[WC] W3MoMn8 (P3m1) (remark: doubtful: it includes the strain energy of another functional's geometry): formation energy from the elements = -0.13 eV per atom
[LDA] orthorhombic MnFe2Ni5 (No. 65): electronic density of states near the Fermi level (within about 0.2 eV) = 1.084 states/eV per atom, spin polarization near the Fermi level = -6.63 %, maximum atom-resolved spin moment = 2.530 μB
[G0W0+BSE] tetragonal KAlSe2 (No. 122), under 4 GPa pressure: n at 589 nm including e–h interaction = 2.327
[HSE06+D3] 3R-molybdenum disulfide, +6.75% shear deformation between [11-20] and [0001]: computed minimum direct band gap = 2.262 eV, direction-averaged hole mass m_h (harmonic mean) = 0.710 mₑ, energy difference ΔE with respect to the unstrained lattice = 2.831 meV/atom, shearing stress (τ) = 0.828 GPa; vs experiment: unstrained MoS2 (2H, P63/mmc): hole mass 0.8 m_e (in the basal plane, 20 K, ARPES)
[PBEsol] CuAl8 (I4/mmm), +2% biaxial strain in the (001) plane: electronic density of states near the Fermi level (within about 0.2 eV) = 0.344 states/eV per atom, mean in-plane normal stress in the tension-positive convention = 3.193 GPa
[vdW-DF3-opt2] tetragonal V3B2 (No. 127), (001) plane strained biaxially by +1.6%: volume = 9.9 Å³/atom; vs experiment: unstrained V3B2 (P4/mbm): volume 10.02 Å³/atom (diffraction)
[rev-vdW-DF2] monoclinic Sn8TeO7 (No. 8): average electron effective mass = 0.68 mₑ
[HSE06] orthorhombic Sc2Pt2Ge3 (No. 63) (remark: doubtful: it includes the strain energy of another functional's geometry): formation energy from the elements = -0.90 eV per atom
[r2SCAN] tetragonal ordered Ni2CuIn0.5Ga0.5 (No. 139): computed band gap = 0.00 eV
[EAM (force field)] tetragonal FePt6Ag (No. 123) (remark: without LO-TO splitting): top zone-centre optical mode = 199 cm⁻¹
[EAM (force field)] tetragonal WPd3Cu2 (No. 123), (001) plane strained biaxially by +1%: energy difference ΔE with respect to the unstrained lattice = 0.860 meV/atom, mean in-plane normal stress in the tension-positive convention = 0.897 GPa
[PBEsol] TiFeAs (P-62m): volume = 13.1 Å³/atom